DFT results

Within rVV10, trigonal Ga9S3Se5Te in #157 (close pair) is found to have a calculated maximum gap around the Fermi energy of 0.273 eV and a calculated HOMO-LUMO energy gap ΔE_HL of 0.273 eV.

Within WC, AgAlSiTe2Se2 in C2 (remark: doubtful) is found to have a reciprocal of the direction-averaged inverse hole effective mass of 0.758 m_0.

Within r²SCAN, the point defect Al_Zn (site 4 of 4) in monoclinic MgO3Zn2 in #6 (1 in 16) is found to have a calculated maximum gap around the Fermi energy of 1.984 eV and a calculated HOMO-LUMO energy gap ΔE_HL of 0.000 eV. Experimentally, MgO3Zn2 (alloy, P63mc) has a band gap of 3.99 eV (film, optical transmission).

Within rVV10, a 2D slab of monoclinic NbS8Sn3 in #10 (1 layer) is found to have a calculated E_gap of 0.00 eV.

Within r²SCAN, Mg4CuO5 in I4/m is found to have a net spin moment of 0.10 Bohr magnetons per atom.

Within HSE, a neutral Rh vacancy (site 3 of 3) in Sr2Rh5Ge4 in Fmmm (33-atom cell) is found to have a DOS near E_F (about ±0.4 eV) of 0.297 states/eV per atom.

MgAlInSnO6 in R3 was studied in rSCAN (remark: doubtful: it includes the strain energy of another functional's geometry), where its formation energy referenced to the R3 phases of MgIn2SnO6 and MgAl2SnO6 equals 12.50 meV atom⁻¹.

Within AK13, a neutral Si interstitial in SnSi11 in Pm (24-atom cell) is found to have a calculated maximum gap around the Fermi energy of 0.463 eV and a calculated HOMO-LUMO energy gap ΔE_HL of 0.000 eV.

A (001) slab of monoclinic Al3LaO6 in #15 (8.2 Å film) was studied in MACE-MPA-0 (machine-learned potential), where its specific surface energy equals 1.52 J/m².

Ti2Ru3Ga in P-3m1 was studied in r2SCAN+SOC, where its DOS near E_F (about ±0.4 eV) equals 0.545 states/eV per atom.

orthorhombic Al2BaIn2Ir in #26 was studied in r2SCAN+SOC, where its calculated E_gap equals 0.00 eV.

The point defect Cr_Ag in stannite Ag2S4SnZn (10% Cr) was studied in r²SCAN (remark: doubtful: the moment doesn't fit the electron count, so bands are partly filled on this k-mesh), where its calculated maximum gap around the Fermi energy equals 0.273 eV and its calculated HOMO-LUMO energy gap ΔE_HL equals 0.000 eV.

Within HSEsol+SOC, a sheet of BiSb2GaSe6 in Cm (1 layer) is found to have a calculated direct gap E_g,dir of 1.163 eV.

Within r2SCAN+rVV10, cubic AuNi4Sc in #216 is found to have a DOS near E_F (about ±0.4 eV) of 0.970 states/eV per atom.

tetragonal ClFeO4W in #129 was studied in vdW-DF-cx (remark: not the ground state; doubtful), where its CBM effective mass equals 1.53 m_0.

A (100) slab of monoclinic Ag2Au6Mn in #12 (8.6 Å film) was studied in HSE (remark: doubtful), where its DOS spin polarization near E_F equals -0.99 %.